Simulation summary

At the HSEsol level, In3Sc3Se8Zr (R-3m, rhombohedral) shows a calculated smallest direct gap of 0.442 eV. At the rVV10 level, HfPt2Se8Sn (P2/m, monoclinic) (-1.2% uniaxial strain along [100]) (remark: doubtful: the gap is so narrow that the bands may be crossed or inverted) shows a calculated smallest direct gap of 0.453 eV. According to CAM-B3LYP, Pb2S2SnTe (P-3m1, trigonal) (at 6 GPa) (remark: doubtful: the run may have ended in a false, metastable or unconverged electronic or spin state) has a calculated smallest direct gap of 0.351 eV. Experiment gives MoS2Se2W (alloy, P63/mmc) an optical gap of 1.74 eV (nanostructure, UV-Vis absorbance). At the HSE06+D3(BJ) level, MoS2Se2W (P-6m2, hexagonal) shows a calculated smallest direct gap of 1.720 eV, a hole mass (harmonic mean over directions) of 0.631 m_e, a shear modulus (Hill average) of 57.66 GPa, a Young's modulus (Hill average) of 137.2 GPa, an elastic constant C11 of 255.0 GPa and an elastic constant C12 of 53.52 GPa. At the LDA level, I4KNaTl2 (P2/m, monoclinic) (-3% uniaxial strain along [100]) shows a calculated smallest direct gap of 2.505 eV. According to r2SCAN, CdSeTe2Zn2 (P2, monoclinic) (+2.4% uniaxial strain along [010], other dimensions held) has a calculated smallest direct gap of 0.741 eV. At the HSE06 level, LaO6Y3 (R3, rhombohedral) shows a calculated smallest direct gap of 5.989 eV. In the lab, In0.25Ga0.75As (alloy, F-43m) shows a band gap of 1.18 eV (film, strained on GaAs, optical measurement). At the r2SCAN level, As4Ga3In (Pmm2, orthorhombic) shows a calculated smallest direct gap of 0.575 eV. At the HSE06 level, Cd2HgSe4Zn (P-4m2, tetragonal) shows a calculated smallest direct gap of 1.155 eV. When ZnSe0.5Te0.5 (alloy, F-43m) is measured, the band gap is 2.12 eV. At the PBEsol level, Zn2SeTe (P3m1) shows a calculated smallest direct gap of 0.491 eV. Experimentally, C (Fd-3m) has a smallest direct gap of 7.3 eV (ultraviolet reflectance with Kramers-Kronig analysis). According to HSE06, C (Fd-3m, cubic) has a calculated smallest direct gap of 7.031 eV. According to evGW0@r²SCAN, C2NaSe2 (C2/m, monoclinic) has a calculated smallest direct gap of 2.368 eV.